First-principles data

orthorhombic GeS (Pnma) | an optimally tuned hybrid with spin-orbit coupling | theoretical band gap: 1.75 eV; vs expt.: band gap = 1.65 eV
β-ZnC₂O₄ | HSE06 hybrid DFT | theoretical band gap: 5.19 eV
chalcopyrite CuGaSe₂ | HSE06 hybrid DFT | theoretical band gap: 1.34 eV; vs expt.: band gap = 1.68 eV (bulk)
tetragonal Ag₂InAlSe₄ (I-4, tetragonal) | HSE06 hybrid DFT | theoretical band gap: 1.61 eV
monoclinic CaLaCrVO₆ (Pc, monoclinic) | HSE06 hybrid DFT | theoretical band gap: 2.76 eV
cubic CuGa₅O₈ (F-43m, cubic) | r2SCANh | theoretical band gap: 0.00 eV
monoclinic Zn₈Ge₈Sb₁₅Te (C2, monoclinic) | HSEsol | theoretical band gap: 0.00 eV
orthorhombic La₂Ga₄O₉ (Pbam, orthorhombic) | HSE06 hybrid DFT | theoretical band gap: 4.51 eV
CaSn2F6 (P-1) | DD-r2SCANH with spin-orbit coupling | theoretical band gap: 5.69 eV
orthorhombic NiIrO₄ (Cmmm, orthorhombic) | r2SCANh | theoretical band gap: 0.38 eV
orthorhombic CrSI (Pmmn, orthorhombic) | HSE06 hybrid DFT | theoretical band gap: 1.36 eV
Sr8Pt8Te8SO47 (P1) | r2SCANh | theoretical band gap: 3.38 eV
forsterite (Mg₂SiO₄) | HSE06 hybrid DFT | theoretical band gap: 6.70 eV; vs expt.: band gap = 8.4 eV (forsterite, single crystal)
tetragonal Ag₃InAl₂Se₆ (I-4, tetragonal) | HSE06+D3 | theoretical band gap: 1.91 eV
trigonal CaMg₂P₂ (P-3m1, trigonal) | HSE06 hybrid DFT | theoretical band gap: 2.09 eV
Ba6Si2O (P21/c) | DD-r2SCANH with spin-orbit coupling | theoretical band gap: 0.33 eV
tetragonal Bi₃O₂Te₃ (I4/mmm, tetragonal) | HSE06 hybrid DFT | theoretical band gap: 0.24 eV
orthorhombic AgInSnS₄ (Imma, orthorhombic) | HSE06 hybrid DFT | theoretical band gap: 1.45 eV
tetragonal YCoGe (P4/nmm, tetragonal), spin-paired calculation | r2SCAN meta-GGA | theoretical band gap: 0.00 eV; vs expt.: YCoGe (Pnma): band gap = 0 eV (a metal, no gap)
tetragonal CaSnSe₂ (I4₁/amd, tetragonal) | HSE06 hybrid DFT | theoretical band gap: 0.92 eV
triclinic Cs₈MnAu₈I₁₅Br₈ (P1, triclinic) | HSE06 hybrid DFT | theoretical band gap: 0.00 eV
LiTa6O15 (Pmc21) | HSE06 hybrid DFT | theoretical band gap: 0.00 eV
Ag2CdSiTeSe3 (Cm) | r2SCAN+rVV10 | theoretical band gap: 0.65 eV
orthorhombic Ca₂PbO₄ (Pbam, orthorhombic), start: r²SCAN | GW (G0W0@r2SCAN) | theoretical band gap: 3.12 eV; vs expt.: band gap = 2.94 eV (orthorhombic, powder)
trigonal Ba₃FeNb₂O₉ (P-3m1, trigonal) | HSE06 hybrid DFT | theoretical band gap: 1.64 eV
rhombohedral GaAlSb₂ (R3m, rhombohedral) | an optimally tuned hybrid with spin-orbit coupling | theoretical band gap: 0.81 eV
monoclinic Cr₁₁Si₂₄Te (C2, monoclinic), spin-paired calculation | r2SCANh | theoretical band gap: 0.54 eV
orthorhombic AgInS₂ | an optimally tuned hybrid with spin-orbit coupling | theoretical band gap: 1.91 eV; vs expt.: band gap = 1.98 eV (300 K, polarized electroreflectance)
monoclinic Al₂Te₃ (Cc, monoclinic) | r2SCAN meta-GGA | theoretical band gap: 1.84 eV; vs expt.: Al2Te3 (phase not stated): band gap = 2.5 eV
Hf8Sn7O28(CO4) (Fmmm) | r2SCANh | theoretical band gap: 3.55 eV
PdSc7Hf16N16 (Fmmm), no spin | r2SCAN meta-GGA | theoretical band gap: 0.00 eV
triclinic Y₁₁MoF₃₆ (P1, triclinic) | HSE06 hybrid DFT | theoretical band gap: 3.98 eV